Simulation summary

Within PBEsol+D3, an ultrathin sheet of ordered Ge₀.₅Sn₀.₅I₂ (+1.5% biaxial strain in its plane) is found to have an ionization energy of 5.80 eV. K2SnWF12 (space group Cmmm) was studied in PBEsol, where its calculated band gap equals 2.23 eV. Within PBEsol, NbCoSn (space group No. 216) (-0.75% biaxial strain in the (001) plane) is found to have a calculated band gap of 1.00 eV. Mg3Hg3Se2Te4 (space group P3m1) was studied in PBEsol, where its volume equals 31.5 Å³ per atom. YSc₂InP₄ (space group No. 139) was studied in PBEsol (remark: without LO-TO splitting), where its highest zone-center phonon equals 334 cm⁻¹. Within WC, an ultrathin sheet of tin selenide is found to have an ionization energy of 4.33 eV. ZnAl₂SnO₆ (space group No. 164) (-2% biaxial strain in the (0001) plane) was studied in PBE+D3(BJ), where its lattice constant a equals 3.050 Å, its lattice constant c equals 13.91 Å, its density equals 4.948 g/cm³, its mean distance to the nearest neighbour equals 1.885 Å, its shortest distance from Zn to its first shell of neighbours equals 2.104 Å and its longest distance from Zn to its first shell of neighbours equals 2.104 Å. Within r²SCAN, Sc₂PbSnO₆ (space group No. 146) is found to have a calculated smallest direct gap of 2.756 eV. Within PBE, MoTi₂N₃ (space group No. 164) is found to have a formation energy of -1.21 eV per atom. La₂YTi₃O₉ (space group No. 164) (at 4 GPa) was studied in PET-OMat-S (machine-learned potential), where its volume equals 12.0 Å³ per atom. InGaAlP₃ (space group No. 156) was studied in PET-OMAD-S (machine-learned potential), where its bulk modulus equals 74 GPa. Within PET-OMAD-S (machine-learned potential), Ti₄CN₃ (space group No. 166) (-4.5% biaxial strain in the (0001) plane) is found to have a volume of 8.9 Å³ per atom. Within rev-vdW-DF2, SnZnS₂ (space group No. 160) (remark: doubtful) is found to have a lattice constant c of 23.31 Å. CuAu-ordered In₀.₅Ga₀.₅Sb (space group No. 115) (-0.5% biaxial strain in the (001) plane) was studied in PBEsol, where its calculated band gap equals 0.00 eV. As measured, unstrained In0.5Ga0.5Sb (alloy, F-43m) has a band gap of 0.43 eV. Within r²SCAN, ordered Hf₀.₅Ti₁.₅N (space group No. 31) (-2.4% biaxial strain in the (001) plane) is found to have a density of states within about 0.4 eV of the Fermi level of 0.469 states/eV per atom, an energy relative to the unstrained cell of 14.96 meV/atom and a mean in-plane stress, positive in tension of -7.481 GPa. Within PBE, L12 AuAg₃ (space group No. 221) is found to have a bulk modulus of 102 GPa. Within SevenNet-l3i5 (machine-learned potential), SmPtSi3 (space group I4mm) (-0.5% biaxial strain in the (001) plane) is found to have a volume of 17.9 Å³ per atom. GeSi₅ (space group No. 12) (-1.5% uniaxial strain along [001], other dimensions held) was studied in Tersoff (force field), where its energy relative to the unstrained cell equals 2.707 meV/atom and its uniaxial stress, positive in tension equals -2.854 GPa. Within MACE-MPA-0 (machine-learned potential), BaSrZr₂O₆ (space group No. 25) is found to have a bulk modulus of 143 GPa. Within PBE+D3(BJ), W2Mo2SSe7 (space group P3m1) is found to have a volume of 19.5 Å³ per atom. low quartz (silica) was studied in PBEsol, where its calculated band gap equals 5.72 eV. Experiment gives it a band gap of 9.0 eV (quartz, approximate). Within PBE, LaTiNO₂ (space group No. 51) (at 5 GPa) is found to have a calculated smallest direct gap of 0.798 eV. GaBP₂ (space group No. 115) was studied in PBE, where its electron effective mass equals 0.26 electron masses. Within r²SCAN, NbWV2O8 (space group Cmm2) (spins ferromagnetic) is found to have a magnetic moment of 0.26 μB per atom. Co₂Pd₃Si₁₀ (space group No. 139) (+1.6% biaxial strain in the (001) plane) was studied in MACE-MPA-0 (machine-learned potential), where its volume equals 15.1 Å³ per atom. Within SevenNet-l3i5 (machine-learned potential), ordered Zr₀.₇₅Ti₀.₂₅O₂ (space group No. 121) (+2% biaxial strain in the (110) plane, other dimensions held) is found to have an energy relative to the unstrained cell of 9.169 meV/atom and a mean in-plane stress, positive in tension of 6.083 GPa. HgZn₃Se₂Te₂ (space group No. 25) (+1.5% uniaxial strain along [100], other dimensions held) was studied in PBEsol, where its mean distance to the nearest neighbour equals 2.552 Å, its shortest distance from Zn to its first shell of neighbours equals 2.498 Å and its longest distance from Zn to its first shell of neighbours equals 2.625 Å. TaVO₅ (space group No. 6) (at 5 GPa) was studied in PBE, where its volume equals 12.2 Å³ per atom. In experiments on TaVO5 (Pnma) at ambient pressure, the volume is 16.19 Å³/atom (diffraction). HfMoCo₂Si₂ (space group No. 31) was studied in PBE, where its volume equals 13.5 Å³ per atom. VNbO4 (space group Pc) was studied in PBEsol, where its magnetic moment equals 0.33 μB per atom. Within r²SCAN, ScInN2 (space group R-3m) (-1.5% uniaxial strain along [0001]) (remark: without LO-TO splitting) is found to have a highest zone-center phonon of 606 cm⁻¹. Within PBEsol, CoAgAl₂ (space group No. 123) (-1.2% biaxial strain in the (001) plane) is found to have a strain normal to the (001) plane of 1.990 %.